Computed values

Crystal  Symmetry  Theory  Elastic shear modulus [GPa]  Young's modulus E [GPa]  experiment
hexagonal GaTe  P63/mmc  r²SCAN+rVV10  17  42  -
Al20Si4P15  I-4m2, No. 119  r2SCAN meta-GGA  44  112  -
ordered Cs2SnBr1.5Cl4.5  P4mm, No. 99  r2SCAN meta-GGA  6  16  -
Ga2Pt3  R-3c, No. 167  DFT (PBEsol)  38  108  -
BiHg2Ca2Na2K2SbAs2  Pmn2_1, No. 31  r2SCAN meta-GGA  20  49  -
Ga2MgSiAs4  P222_1, No. 17  r²SCAN+rVV10  39  98  -
Y3Gd4LaO8Te2F4  P4mm, No. 99  r2SCAN meta-GGA  48  124  -
HgSr2As2  Cmc2_1, No. 36  r²SCAN+rVV10  26  65  -
SnZnLa2O6  P2_1/c, No. 14  r2SCAN meta-GGA  61  162  -
K3CuO2  P41212  r²SCAN+U  13  35  -
Ca3Y2C10  Immm  r2SCAN meta-GGA  38  99  -
Co2WTiLiAs3  P3m1, No. 156  r2SCAN meta-GGA  39  101  -
CaMnO3 (calcium manganate)  Pnma, No. 62  r2SCAN meta-GGA  114  288  -
zircon-type hafnium orthosilicate  -  r2SCAN meta-GGA  114  296  Young's modulus = 297 GPa (powder, nanoindentation)
Mg3Sb2  P213  r²SCAN+rVV10  20  53  Mg3Sb2 (P-3m1): shear modulus = 15.7 GPa (resonant ultrasound spectroscopy), Young's modulus = 41 GPa (approximate value)
OsRuRe  Ama2, No. 40  r2SCAN meta-GGA  234  585  -
Ni2CaF6  P-31m, No. 162  r²SCAN+U  35  92  -
Al12Mg12Ca5  I-43m, No. 217  r2SCAN meta-GGA  34  84  -
Ni13Zn3O16  Im-3m, No. 229  r²SCAN+U  102  262  -
NiCr2O7 (nickel dichromate)  P2_1/c, No. 14  r²SCAN+U  17  41  -
LaSiP2F  Pca2_1, No. 29  r2SCAN meta-GGA  47  119  -
ZrHf2B2C2  R-3m, No. 166  r2SCAN meta-GGA  203  476  -
GaLaAs2  Cmc2_1, No. 36  r2SCAN meta-GGA  27  69  -
Ag2ZnSnS4  Pmn21  r²SCAN+rVV10  16  46  -